| Crystal | Space group | System | experimental value | Method | Result |
|---|---|---|---|---|---|
| CsCl-type YRh | - | - | volume 19.77 Å³/atom (diffraction) | PW91 | volume 20 Å³ per atom |
| BAs | P63/mmc | - | BAs (cubic, F-43m): bulk modulus 148 GPa | rev-vdW-DF2 | bulk modulus 60 GPa |
| ScIn2GaO6 | R3 | -1.2% biaxial strain in the (0001) plane | - | SevenNet-l3i5 (machine-learned potential) | energy relative to the unstrained cell 3.561 meV/atom; mean in-plane stress, positive in tension -3.933 GPa |
| Sn4CuAu3 | No. 164 | - | - | rSCAN | density of states at the Fermi level 0.324 states/eV per atom |
| ordered Hg0.25Zn0.75Se0.5Te0.5 | No. 6 | - | - | r2SCAN | formation energy -0.6 eV per atom |
| MnFe2 | No. 164 | - | - | PBE | volume 11 Å³ per atom |
| BaMnPBi | No. 139 | - | - | revPBE | magnetic moment 0.0 μB per atom |
| In2CO | No. 166 | [0001] axis strained uniaxially by -1.6% | - | PBE | volume 14 Å³ per atom |